Simulation summary

Task: estimate the r2SCAN result for RuAl2 (I4/mmm) (+2% uniaxial strain along [110]).
Answer: mean atomic volume 14 A^3/atom

Task: estimate the PET-MAD-S 1.6 (machine-learned potential) result for MgIn2HfO6 (R-3) ([1-100] axis strained uniaxially by -0.5%).
Answer: mean atomic volume 12 A^3/atom

Q: What does PET-OMat-S (machine-learned potential) give for ordered Rb0.5Na2.5As (Immm) ((010) biaxial strain, ε = +1%)?
A: The mean atomic volume is 33 A^3/atom.

Q: What does PET-MAD-S 1.6 (machine-learned potential) give for YZnPb (P6_3/mmc) ((11-20) biaxial strain, ε = -1.5%)?
A: The mean atomic volume is 23 A^3/atom.

Q: What does rVV10 give for TiSnTaS6 (P3m1) ([11-20] axis strained uniaxially by +0.5%)?
A: The mean atomic volume is 21 A^3/atom.

Task: estimate the PET-OMat-S (machine-learned potential) result for Pb3CdSSe3 (P4mm) ((001) biaxial strain, ε = -1%).
Answer: mean atomic volume 27 A^3/atom

Q: What does BEEF-vdW give for Li7Pt2 (P-31m)?
A: The mean atomic volume is 16 A^3/atom.

Q: What does r2SCAN give for PtCo3Ga4 (R3) (FM state)?
A: The mean atomic volume is 13 A^3/atom.

Task: estimate the PBEsol result for YbGa2Al2 (I4/mmm).
Answer: mean atomic volume 19 A^3/atom

Q: What does rev-vdW-DF2 give for InGaS3 (Cmc2_1) ([001] axis strained uniaxially by +0.5%)?
A: The mean atomic volume is 23 A^3/atom.

Task: estimate the HSEsol result for TiIr2 (Cmmm).
Answer: mean atomic volume 14 A^3/atom

Q: What does PET-OMat-S (machine-learned potential) give for Mg2ScPd9 (R-3m)?
A: The mean atomic volume is 17 A^3/atom.

Task: estimate the r2SCAN result for V4Re (I4/m).
Answer: mean atomic volume 13 A^3/atom

Task: estimate the r2SCAN+D3(BJ) result for Sn2TeS6 (P-31m).
Answer: mean atomic volume 24 A^3/atom

Task: estimate the PET-OMAD-S (machine-learned potential) result for Ti2Ir (Fd-3m) ((111) biaxial strain, ε = +1.2%).
Answer: mean atomic volume 16 A^3/atom

In the lab, ScAlO3 (Pnma) shows a volume of 9.30 Å³/atom (diffraction).
Task: estimate the r2SCAN result for scandium aluminate perovskite (Pnma).
Answer: mean atomic volume 9 A^3/atom